{"formula": "LiBSe2", "sg": "Cm", "case": "at 15 GPa", "xc": "PBEsol", "lattice constant a [Å]": 6.673, "lattice constant b [Å]": 3.141, "lattice constant c [Å]": 5.846, "density [g/cm³]": 5.056, "mean distance to the nearest neighbour [Å]": 2.014, "shortest distance from Li to its first shell of neighbours [Å]": 2.384}
{"formula": "LaLuAl2O6", "sg": "Fm-3m", "xc": "PBEsol", "lattice constant a [Å]": 7.435, "density [g/cm³]": 7.497, "mean distance to the nearest neighbour [Å]": 2.013}
{"formula": "CoNiSi2", "sg": "Pmn21", "case": "+1.5% biaxial strain in the (100) plane", "xc": "PBEsol", "lattice constant a [Å]": 3.055, "lattice constant b [Å]": 5.243, "lattice constant c [Å]": 5.805, "density [g/cm³]": 6.208, "mean distance to the nearest neighbour [Å]": 2.262, "shortest distance from Si to its first shell of neighbours [Å]": 2.249}
{"formula": "TaNbO4", "sg": "Cmmm", "xc": "PBEsol", "lattice constant a [Å]": 6.972, "lattice constant b [Å]": 6.979, "lattice constant c [Å]": 2.880, "density [g/cm³]": 8.008, "mean distance to the nearest neighbour [Å]": 2.013, "shortest distance from Nb to its first shell of neighbours [Å]": 2.027}
{"formula": "SnPtS2Se2", "sg": "P3m1", "xc": "PBE+D3(BJ)", "lattice constant a [Å]": 3.708, "lattice constant c [Å]": 10.76, "density [g/cm³]": 6.946, "mean distance to the nearest neighbour [Å]": 2.545, "shortest distance from S to its first shell of neighbours [Å]": 2.437, "longest distance from S to its first shell of neighbours [Å]": 2.607}
{"formula": "CdMnSeTe", "sg": "R3m", "case": "-1% uniaxial strain along [0001]", "xc": "PBEsol", "remark": "not the ground state", "lattice constant a [Å]": 4.374, "lattice constant c [Å]": 20.92, "density [g/cm³]": 5.373, "mean distance to the nearest neighbour [Å]": 2.619, "shortest distance from Se to its first shell of neighbours [Å]": 2.579, "longest distance from Se to its first shell of neighbours [Å]": 2.628}
{"formula": "ZrGeSi", "sg": "Fdd2", "case": "at 1.5 GPa", "xc": "PBE", "lattice constant a [Å]": 5.171, "lattice constant b [Å]": 9.073, "lattice constant c [Å]": 8.808, "density [g/cm³]": 6.170, "mean distance to the nearest neighbour [Å]": 2.695, "mean distance from the Zr site to its 10 nearest neighbours [Å]": 2.869}
{"formula": "LiLaZn4Ge4", "sg": "P4mm", "case": "-1.5% uniaxial strain along [110]", "xc": "PBEsol", "lattice constant a [Å]": 4.216, "lattice constant c [Å]": 10.53, "density [g/cm³]": 6.195, "mean distance to the nearest neighbour [Å]": 2.594, "shortest distance from Ge to its first shell of neighbours [Å]": 2.380, "longest distance from Ge to its first shell of neighbours [Å]": 2.598}
{"formula": "SmNiGe3", "sg": "Cmmm", "xc": "PBE", "lattice constant a [Å]": 4.128, "lattice constant b [Å]": 21.82, "lattice constant c [Å]": 4.150}
{"formula": "GeSi3O8", "sg": "C2", "case": "+1% biaxial strain in the (001) plane", "xc": "PBEsol", "lattice constant a [Å]": 7.151, "lattice constant b [Å]": 7.144, "lattice constant c [Å]": 6.976, "density [g/cm³]": 2.655, "mean distance to the nearest neighbour [Å]": 1.644, "shortest distance from O to its first shell of neighbours [Å]": 1.629}
{"formula": "TiNb3C2N2", "sg": "R3m", "xc": "PBEsol", "lattice constant a [Å]": 3.098, "lattice constant c [Å]": 30.38, "density [g/cm³]": 7.471, "mean distance to the nearest neighbour [Å]": 2.168, "shortest distance from N to its first shell of neighbours [Å]": 2.197, "longest distance from N to its first shell of neighbours [Å]": 2.245}
{"formula": "Ba2HfTaO6", "sg": "P4/mmm", "xc": "PBE", "lattice constant a [Å]": 4.155, "lattice constant c [Å]": 8.320, "density [g/cm³]": 8.442, "mean distance to the nearest neighbour [Å]": 2.239}
{"formula": "SnSi2Ge3", "sg": "I-4m2", "case": "-1.5% biaxial strain in the (001) plane", "xc": "PBEsol", "lattice constant a [Å]": 3.984, "lattice constant c [Å]": 17.40, "density [g/cm³]": 4.723, "mean distance to the nearest neighbour [Å]": 2.435, "shortest distance from Si to its first shell of neighbours [Å]": 2.403, "longest distance from Si to its first shell of neighbours [Å]": 2.416}
{"formula": "Na3F2Cl", "sg": "Immm", "case": "Imm2 order", "xc": "PBEsol", "lattice constant a [Å]": 3.475, "lattice constant b [Å]": 5.166, "lattice constant c [Å]": 10.55, "density [g/cm³]": 2.498, "mean distance to the nearest neighbour [Å]": 2.354}
{"formula": "MoSSe", "sg": "Cm", "case": "+0.5% biaxial strain in the (100) plane", "xc": "PBE+D3(BJ)", "lattice constant a [Å]": 25.45, "lattice constant b [Å]": 3.228, "lattice constant c [Å]": 5.586, "density [g/cm³]": 6.139, "mean distance to the nearest neighbour [Å]": 2.444, "shortest distance from S to its first shell of neighbours [Å]": 2.395}
{"formula": "Rb3FeF6", "sg": "Fm-3m", "xc": "PBE+U", "lattice constant a [Å]": 9.243, "experiment": "a = 8.88 Å (cubic)"}
{"formula": "Mg14ZnSb", "sg": "P-6m2", "xc": "r2SCAN", "remark": "doubtful: the k-mesh, or the interpolation on it, may be too coarse", "lattice constant a [Å]": 6.303, "lattice constant c [Å]": 10.13}
{"formula": "GaAl2P3", "sg": "Cm", "case": "+3% uniaxial strain along [001]", "xc": "PBE", "lattice constant a [Å]": 20.07, "lattice constant b [Å]": 3.868, "lattice constant c [Å]": 6.577, "density [g/cm³]": 2.818, "mean distance to the nearest neighbour [Å]": 2.387, "shortest distance from Ga to its first shell of neighbours [Å]": 2.390}
{"formula": "GdFe2CoGe2", "sg": "P6/mmm", "xc": "PBE+U", "lattice constant a [Å]": 9.163, "lattice constant c [Å]": 3.759}
{"formula": "hausmannite (Mn3O4)", "case": "-1.5% uniaxial strain along [001]", "xc": "PBE", "remark": "not the ground state", "lattice constant a [Å]": 5.850, "lattice constant c [Å]": 9.470, "density [g/cm³]": 4.689, "mean distance to the nearest neighbour [Å]": 1.967, "shortest distance from O to its first shell of neighbours [Å]": 1.956, "longest distance from O to its first shell of neighbours [Å]": 2.033, "experiment": "unstrained Mn3O4 (I41/amd): a = 5.765, c = 9.442 Å (diffraction), density 4.82 g/cm³"}
{"formula": "Zr10Al3Sb3", "sg": "P-62m", "xc": "PBE", "lattice constant a [Å]": 8.387, "lattice constant c [Å]": 5.720, "density [g/cm³]": 6.474, "mean distance to the nearest neighbour [Å]": 2.859, "shortest distance from Sb to its first shell of neighbours [Å]": 2.906, "longest distance from Sb to its first shell of neighbours [Å]": 3.377}
{"formula": "Ba3LaMn2O8", "sg": "Amm2", "xc": "PBE+U", "lattice constant a [Å]": 5.696, "lattice constant b [Å]": 5.683, "lattice constant c [Å]": 12.91}
{"formula": "ZrTa4C5", "sg": "R-3m", "case": "+2.4% uniaxial strain along [0001]", "xc": "r2SCAN", "lattice constant a [Å]": 3.170, "lattice constant c [Å]": 40.04, "density [g/cm³]": 12.51, "mean distance to the nearest neighbour [Å]": 2.250, "shortest distance from Ta to its first shell of neighbours [Å]": 2.231, "longest distance from Ta to its first shell of neighbours [Å]": 2.259}
{"formula": "GaAlBi2", "sg": "P3m1", "case": "-3% uniaxial strain along [0001]", "xc": "PBEsol", "lattice constant a [Å]": 4.502, "lattice constant c [Å]": 7.141, "density [g/cm³]": 6.817, "mean distance to the nearest neighbour [Å]": 2.720, "shortest distance from Ga to its first shell of neighbours [Å]": 2.712, "longest distance from Ga to its first shell of neighbours [Å]": 2.736}
{"formula": "Ta2CoNiSi2", "sg": "R3m", "xc": "PBEsol", "lattice constant a [Å]": 3.953, "lattice constant c [Å]": 19.39, "density [g/cm³]": 10.17, "mean distance to the nearest neighbour [Å]": 2.409, "shortest distance from Ta to its first shell of neighbours [Å]": 2.394, "longest distance from Ta to its first shell of neighbours [Å]": 2.439}
{"formula": "KLaTi2O6", "sg": "Pmm2", "case": "-1.2% uniaxial strain along [001]", "xc": "PBE", "lattice constant a [Å]": 3.933, "lattice constant b [Å]": 7.879, "lattice constant c [Å]": 3.953, "density [g/cm³]": 5.012, "mean distance to the nearest neighbour [Å]": 2.076, "shortest distance from Ti to its first shell of neighbours [Å]": 1.877}
{"formula": "AgCu2Sn", "sg": "Pmm2", "case": "-1.5% uniaxial strain along [001]", "xc": "PBEsol", "lattice constant a [Å]": 4.437, "lattice constant b [Å]": 5.629, "lattice constant c [Å]": 4.914, "density [g/cm³]": 9.571, "mean distance to the nearest neighbour [Å]": 2.717, "shortest distance from Ag to its first shell of neighbours [Å]": 2.690}
{"formula": "BrF3", "sg": "Cmc21", "case": "+1% uniaxial strain along [001]", "xc": "r2SCAN+D3(BJ)", "remark": "doubtful", "lattice constant a [Å]": 5.183, "lattice constant b [Å]": 7.363, "lattice constant c [Å]": 6.319, "mean distance to the nearest neighbour [Å]": 1.839, "shortest distance from Br to its first shell of neighbours [Å]": 1.770, "mean transverse strain [%]": -0.462, "experiment": "BrF3 (Cmc21): a = 5.315, b = 7.305, c = 6.624 Å (diffraction, on the paper's own axes)"}
{"formula": "HgMgSe2", "sg": "P3m1", "xc": "r2SCAN", "lattice constant a [Å]": 4.294, "lattice constant c [Å]": 27.99, "density [g/cm³]": 5.688, "mean distance to the nearest neighbour [Å]": 2.615, "shortest distance from Hg to another atom [Å]": 2.659}
{"formula": "FeCo3B4", "sg": "Pm", "case": "+1% uniaxial strain along [001]", "xc": "PBE", "lattice constant a [Å]": 3.931, "lattice constant b [Å]": 3.023, "lattice constant c [Å]": 5.265, "density [g/cm³]": 7.322, "mean distance to the nearest neighbour [Å]": 1.959, "shortest distance from B to its first shell of neighbours [Å]": 1.822}
{"formula": "Pb6SSe5", "sg": "C2/m", "case": "at 2 GPa", "xc": "PBE", "lattice constant a [Å]": 7.477, "lattice constant b [Å]": 12.95, "lattice constant c [Å]": 7.479, "density [g/cm³]": 8.123, "mean distance to the nearest neighbour [Å]": 3.021, "shortest distance from S to its first shell of neighbours [Å]": 2.999}
{"formula": "Pt2Ni2GeSi3", "sg": "Pm", "case": "+1.6% biaxial strain in the (100) plane", "xc": "PBE", "lattice constant a [Å]": 5.307, "lattice constant b [Å]": 3.588, "lattice constant c [Å]": 6.076, "density [g/cm³]": 9.536, "mean distance to the nearest neighbour [Å]": 2.381, "shortest distance from Ni to its first shell of neighbours [Å]": 2.326}